Simulation summary

PET-OMAD-S (machine-learned potential) predicts that AgTaCl6 [R-3] has a lowest optical phonon frequency at Γ (imaginary shown as negative) of 46.67 cm⁻¹.

PET-OMat-S (machine-learned potential) gives CaIrGe3 [I4mm] a lowest optical phonon frequency at Γ (imaginary shown as negative) of 85.21 cm⁻¹.

PET-OMat-S (machine-learned potential) gives BeZnGe2N4 [I-4] a G_VRH of 114.4 GPa, a Hill-averaged Young's modulus of 281.1 GPa, a c11 of 271.0 GPa, a c12 of 116.4 GPa, a c13 of 126.1 GPa and a c33 of 276.5 GPa.

MACE-MPA-0 (machine-learned potential) gives HgZn3O4 [P-4m2] an E_f of -1.24 eV/atom.

PBEsol on HSE06 bands + spin-orbit coupling gives TiSiC2 [R3m] (-1% uniaxial strain along [0001]) (remark: doubtful) a 300 K electron mobility averaged over x, y and z of 83.74 cm² V⁻¹ s⁻¹, an electron mobility along the stress direction at 300 K of 72.10 cm² V⁻¹ s⁻¹ and an average electron mobility perpendicular to the stress at 300 K of 89.57 cm² V⁻¹ s⁻¹.

PBEsol gives WMo3N4 [P3m1] an electronic density of states near the Fermi level (within about 0.2 eV) of 0.673 states/eV per atom, a G_VRH of 64.83 GPa, a Hill-averaged Young's modulus of 181.0 GPa, a c11 of 339.6 GPa, a c12 of 205.2 GPa and a c13 of 256.8 GPa.

LDA predicts that cubic K2SiH6 [Fm-3m] has a Poisson's ratio from the Hill-averaged bulk and shear moduli of 0.263, a polycrystalline longitudinal elastic wave velocity vl of 5.078 km/s, a polycrystalline transverse sound velocity of 2.880 km/s and a Debye temperature from elastic constants of 420.4 K.

mBJ predicts that ScInN2 [R-3m] has a conduction-band effective mass of 0.87 m_0.

HSE06 predicts that TiMoN [P31m] (remark: doubtful: it includes the strain energy of another functional's geometry) has an E_f of -0.97 eV/atom.

r2SCAN gives La4O [Pm-3m] (-2.4% biaxial (110) strain at constant perpendicular cell length) a mean nearest-neighbour (NN) spacing of 2.760 Å, a minimum first-shell distance around O of 2.537 Å and a longest O–X distance (X = first-shell neighbor) of 2.568 Å.

PET-OMAD-S (machine-learned potential) gives dinickel boride [I4/mcm] (+2.4% [001] uniaxial strain) an atomic volume of 8.6 Å3/atom. Measurements on unstrained Ni2B (I4/mcm) find a volume of 8.82 Å³/atom (diffraction).

HSE06 predicts that Nb3V3Al2 [I4mm] has an atomic volume of 15.6 Å3/atom.